{"formula": "Pb4Cu4TeSSe4", "sg": "P-1", "xc": "MACE-MPA-0 (machine-learned potential)", "volume [Å³ per atom]": 24}
{"formula": "Li₃LaAs₂", "sg": "P-3m1", "experiment": "a = 4.357 Å (single crystal, single-crystal X-ray diffraction)", "xc": "r2SCAN", "lattice constant a [Å]": 4.339, "lattice constant c [Å]": 7.057, "density [g/cm³]": 4.466, "mean distance to the nearest neighbour [Å]": 2.702}
{"formula": "CaSiF₆", "sg": "R-3", "case": "-1% uniaxial strain along [0001]", "xc": "HSE06+BSE", "binding energy of the lowest direct exciton [eV]": 2.200, "reflectance at 589 nm [%]": 2.902, "refractive index at 589 nm": 1.411, "refractive index at 193 nm": 1.575, "extinction coefficient at 193 nm": 0.000}
{"formula": "Ni₄Pt₅Cu", "sg": "P4/mmm", "xc": "r2SCAN", "magnetic moment [μB per atom]": 0.5}
{"formula": "SrPtF6", "sg": "Fm-3m", "case": "+4.5% biaxial strain in the (001) plane, other dimensions held", "xc": "r2SCAN", "remark": "doubtful", "electron effective mass [electron masses]": 1.93}
{"formula": "SnGe₆Se₃Te₄", "sg": "R3m", "xc": "r2SCAN+rVV10", "lattice constant a [Å]": 4.107, "lattice constant c [Å]": 74.39, "density [g/cm³]": 5.966, "mean distance to the nearest neighbour [Å]": 2.776, "shortest distance from Se to its first shell of neighbours [Å]": 2.681, "longest distance from Se to its first shell of neighbours [Å]": 3.107}
{"formula": "LaZn₃Al", "sg": "I4mm", "case": "-0.8% uniaxial strain along [110]", "xc": "r2SCAN", "density of states within about 0.2 eV of the Fermi level [states/eV per atom]": 0.396, "energy relative to the unstrained cell [meV/atom]": 0.476, "uniaxial stress, positive in tension [GPa]": -0.873}
{"formula": "AlB2-type HfB2", "sg": "P6/mmm", "case": "+3% uniaxial strain along [0001]", "experiment": "unstrained HfB2 (P6/mmm): volume = 9.90 Å³/atom (diffraction)", "xc": "LDA", "volume [Å³ per atom]": 10}
{"formula": "RuTeCl", "sg": "P-1", "case": "P-1 order with 62% unlike pairs", "xc": "r2SCAN+rVV10", "formation energy [eV per atom]": -0.3}
{"formula": "Zr₃Ir₄Ge₄", "sg": "Immm", "xc": "PBEsol", "volume [Å³ per atom]": 16}
{"formula": "MnIrCoAl", "sg": "P4/nmm", "xc": "PBEsol", "formation energy [eV per atom]": -0.4}
{"formula": "FeAg₃C₆N₆", "sg": "P-31m", "xc": "MACE-MPA-0 (machine-learned potential)", "volume [Å³ per atom]": 17}